DFT results

* CuPt-ordered GaAlAs2 (R3m), (11-20) surface, 12.1 Å film: revPBE+D3(BJ) conduction band minimum below the vacuum level 4.09 eV
* CsCl-type PtAl(110) surface, slab thickness = 6.5 Å: PBEsol mean NN distance 2.596 angstrom, extent of the slab's atomic coordinates along the surface normal 4.446 angstrom, minimum interatomic distance 2.537 angstrom
* tetragonal Al6TaTi (P4/mmm), Ga_Al (next to 8 Al and 4 Ta), substitution level 1/24: PBE substitution energy E_sub 0.11 eV
* MgCaZnO3 (P3m1), neutral Zn vacancy, 24-atom cell: PBE net spin magnetisation per cell 2 Bohr magnetons, largest local spin magnetic moment μ_spin 0.267 Bohr magnetons
* rhombohedral Hf3SiO8 (R-3): PBE (remark: doubtful) cell parameter a 6.989 angstrom, lattice constant c 9.042 angstrom
* tetragonal Al4GaP5 (I-4): GFN1-xTB (tight binding) elastic modulus C44 46.09 GPa, highest zone-center phonon frequency of the computed cell 386.1 1/cm, ν (Hill average) 0.262, Vickers hardness H_V from an empirical formula 5.467 GPa, aggregate compressional wave velocity V_P 6.631 km s⁻¹, shear sound speed (polycrystalline) 3.764 km s⁻¹
* orthorhombic ZnCdSSe (Pmc21): HSE06@PBE calculated lowest direct band-gap energy E_dir 1.927 eV [lab value: Cd0.5Zn0.5S0.5Se0.5 (wurtzite, P63mc): band gap = 2.43 eV (film, 300 K, optical transmission)]
* trigonal SnTiSe4 (P3m1), Se_Sn⁰, 24-atom supercell: PBE+D3(BJ) calculated E_gap (HOMO-LUMO) 0.000 eV
* hexagonal Ni2Ge (P63/mmc), Cd_Ge, x_Cd = 8.33%: PBE cell parameter a 4.053 angstrom, lattice constant c 5.102 angstrom, average bond length at the dopant site (11 nearest neighbors) 2.641 angstrom, relative change in volume per atom 1.443 %
* orthorhombic Si (Cmcm): GFN1-xTB (tight binding) highest zone-center phonon frequency of the computed cell 439.6 1/cm
* rhombohedral MgS2(11-20) surface (R-3m), slab thickness = 21.9 Å: r²SCAN+D4 (remark: doubtful: it includes the strain energy of another functional's geometry) E_surf 0.77 J/m2
* monoclinic PbSi3CGe3(010) surface (Cm), slab thickness = 7.7 Å: LDA (remark: doubtful: it includes the strain energy of another functional's geometry) E_surf 0.92 J/m2